Simulation summary

Q: What does PBE give for V$_2$N (space group R-3m, No. 166)?
A: The calculated band gap is 0.0 eV.

Task: estimate the LDA result for PdPt$_2$Ni$_9$ (space group Cmmm, No. 65).
Answer: calculated band gap 0.0 eV

Task: estimate the PBE result for AgBiCl$_4$ (space group C2/m, No. 12).
Answer: calculated band gap 1.7 eV

Q: What does r2SCAN give for FeSe (space group P6$_3$mc, No. 186) (remark: not the ground state)?
A: The calculated band gap is 0.0 eV.

Q: What does PBE give for InBO$_3$ (space group P2$_1$/m, No. 11) (cell parameters taken from LaBO$_3$) (remark: doubtful: the gap is so narrow that the bands may be crossed or inverted)?
A: The calculated band gap is 0.1 eV.
Experiment gives unstrained InBO3 (R-3c) a band gap of 5.4 eV (powder).

Q: What does PBE0@PBE give for Sn$_2$SSe (space group Amm2, No. 38) (-1% (001) biaxial strain) (remark: doubtful)?
A: The calculated band gap is 1.0 eV.

Task: estimate the WC+SOC result for CsCl-type CsI.
Answer: calculated band gap 3.3 eV
In the lab, it shows a band gap of 6.2 eV.

Task: estimate the HSE06@PBE result for NaLuS2 (space group R-3m) (+3% uniaxial strain along [1-100]).
Answer: calculated band gap 3.4 eV

Q: What does HSE06@PBE give for Cs2LiSbI6 (space group Fm-3m, cubic) (-0.75% biaxial strain parallel to (001))?
A: The calculated band gap is 2.2 eV.

Task: estimate the r2SCAN+rVV10 result for CoNiSi$_4$ (space group R-3m, No. 166) (-1.6% (0001) biaxial strain).
Answer: calculated band gap 0.0 eV

Q: What does PBEsol give for Ba$_4$HfO$_6$ (space group R-3c, No. 167) (+1% (0001) biaxial strain)?
A: The calculated band gap is 3.0 eV.

Q: What does r2SCAN give for CsVBr$_3$ (space group P6$_3$/mmc, No. 194) (remark: not the ground state)?
A: The calculated band gap is 1.7 eV.

Q: What does PBE0@PBE give for Pb$_4$HfO$_6$ (space group R-3c, No. 167)?
A: The calculated band gap is 3.1 eV.

Q: What does PBEsol give for CdHgS$_2$ (space group P3m1, No. 156) (-0.75% (0001) biaxial strain)?
A: The calculated band gap is 0.2 eV.

Q: What does PBE+D3(BJ) give for In2SeS (space group P-6m2)?
A: The calculated band gap is 0.5 eV.

Q: What does HSE06@PBE give for In$_2$GaP$_3$ (space group Imm2, No. 44) (ε_[001] = -0.8%, uniaxial)?
A: The calculated band gap is 1.6 eV.